1. Mg₃AsSb (space group Pmm2, no. 25): PBEsol bulk modulus 43 GPa
2. (010)-oriented Ge₅SSe₂Te₂ surface (space group Cm, no. 8), 4.0 Å film: HSE06 electron affinity 3.83 eV
3. Ga₂TeS (space group R3m, no. 160), two-dimensional structure, 1 layer: SCAN mh* (harmonic average over directions) 0.178 mₑ
4. B2AlAsSb2 (space group P3m1), Sn substituting for Sb (4-fold site), 1 in 8: PBEsol ΔE_sub 0.37 eV
5. Ba2ZrTiO6 (space group Fm-3m), Pb substituting for Ba, 1 in 8: PBE unit-cell parameter a 8.247 Å, avg. dopant–NN distance (12 neighbors) 2.909 Å, lattice volume change on a per-atom basis -0.503 %
6. zinc-blende HgSe (space group F-43m): r2SCAN+D3(BJ) volume 29.2 Å³ per atom; vs expt.: volume = 28.07 Å³/atom (diffraction)
7. Mo₂N (space group P6₃/mmc, no. 194): AM05 DOS near EF (about ±0.4 eV) 0.713 states/eV per atom
8. In₄Sb₃As (space group P4̄3m, no. 215): PBE bulk modulus 39 GPa
9. SnPb₃S₂Se₂, two-dimensional structure: HSE06 (remark: doubtful: it includes the strain energy of another functional's geometry) mixing enthalpy ΔH_mix with respect to Sn₂SSe and Pb₂SSe in the same 2D structure 1.785 meV atom⁻¹
10. HfZrTiGeO₈ (space group P2, no. 3): PBEsol transverse elastic wave velocity in the polycrystal 2.976 km s⁻¹, Debye temperature from elastic wave velocities 431.1 K
11. 2H-MoTe2 (space group P63/mmc), sheet, 2 layers: LDA energy of cleavage 0.25 J/m2
12. Ta₆CN₂ (space group P3̄1m, no. 162): PBEsol (remark: doubtful: it includes the strain energy of another functional's geometry) formation energy per atom -1.03 eV/atom
13. InAlAsSb (space group R3m), (11-20) surface, 4.3 Å film: PBEsol calculated direct band gap 1.613 eV
14. Ge3C (space group P3m1): PET-MAD-S 1.6 (machine-learned potential) Hill-averaged shear modulus GH 59.06 GPa, aggregate Young's modulus Y (VRH) 146.5 GPa, second-order elastic constant C11 163.2 GPa, second-order elastic constant C12 49.37 GPa, second-order elastic constant C13 49.02 GPa, second-order elastic constant C33 237.1 GPa
15. NaBiO2 (space group C2/c): PBEsol calculated direct band gap 1.119 eV
16. (110)-oriented zinc-blende GaN surface, 8.0 Å film: PBE electron affinity 4.30 eV; vs expt.: GaN (P63mc): electron affinity = 4.1 eV (n-type)